DFT results

revPBE gives monoclinic AlNbO4 (space group C2/m) (+2.4% uniaxial strain along [100], other dimensions held) a calculated smallest valence-to-conduction band gap at the same k-point of 3.621 eV.
PBE+D3 predicts that tetragonal LiAgIn2Te4 (space group I-4, #82) has a calculated smallest valence-to-conduction band gap at the same k-point of 0.779 eV.
As measured, PbBr2 (Pnma) has a band gap of 4.1 eV (8 K, two-photon excitation spectroscopy). GW (G0W0@LDA) gives orthorhombic lead bromide (space group Cmce, #64) (remark: doubtful: a label or description may not fit the structure that was computed) a calculated smallest valence-to-conduction band gap at the same k-point of 3.824 eV.
When unstrained LaGaO3 (orthorhombic perovskite, Pnma) is measured, the band gap is 4.4 eV. DFT-PBE gives rhombohedral lanthanum gallate (+1.2% isotropic strain within the (0001) plane) a calculated smallest valence-to-conduction band gap at the same k-point of 3.175 eV.
HSE06@PBE predicts that Be2YN2Cl (space group P-6m2) (+1.6% biaxial strain in the (0001) plane) has a calculated smallest valence-to-conduction band gap at the same k-point of 3.164 eV.
GW (G0W0@PBE) gives GeSiO4 (space group Cmmm) a calculated smallest valence-to-conduction band gap at the same k-point of 5.561 eV.
HSE06@PBE predicts that trigonal Pb3SeTe2 (space group P-3m1, #164) has a calculated smallest valence-to-conduction band gap at the same k-point of 1.014 eV.
DFT-PBE gives SnSi7 (space group P-43m) (-1% biaxial strain in the (001) plane) a calculated smallest valence-to-conduction band gap at the same k-point of 0.159 eV.
DFT-HSE06 predicts that a sheet of WS2 (+1% biaxial strain in its plane) has a calculated smallest valence-to-conduction band gap at the same k-point of 2.260 eV.
DFT-HSE06 gives trigonal lanthanum silver oxysulfide (space group P3m1, #156) a calculated smallest valence-to-conduction band gap at the same k-point of 0.814 eV.
DFT-r2SCAN predicts that VFe2Al (space group Fm-3m) has a calculated smallest valence-to-conduction band gap at the same k-point of 0.445 eV.
DFT-PBEsol gives tetragonal Pb2HfZrO6 (space group I4mm, #107) (-2% isotropic strain within the (110) plane) a calculated smallest valence-to-conduction band gap at the same k-point of 2.454 eV.
HSE06@PBE gives MgCd3Te4 (space group P3m1) (+3% uniaxial strain along [11-20], other dimensions held) a calculated smallest valence-to-conduction band gap at the same k-point of 1.483 eV.
WC gives orthorhombic ordered Hf0.75Zr0.25O2 (space group Pmm2, #25) (+1.6% isotropic strain within the (001) plane) a calculated smallest valence-to-conduction band gap at the same k-point of 4.204 eV.
DFT-PBEsol gives cubic Ba3GeSe4 (space group Pm-3m, #221) a calculated smallest valence-to-conduction band gap at the same k-point of 1.264 eV.
HSE06@PBE predicts that NaBaBi (space group P-62m) has a calculated smallest valence-to-conduction band gap at the same k-point of 0.966 eV.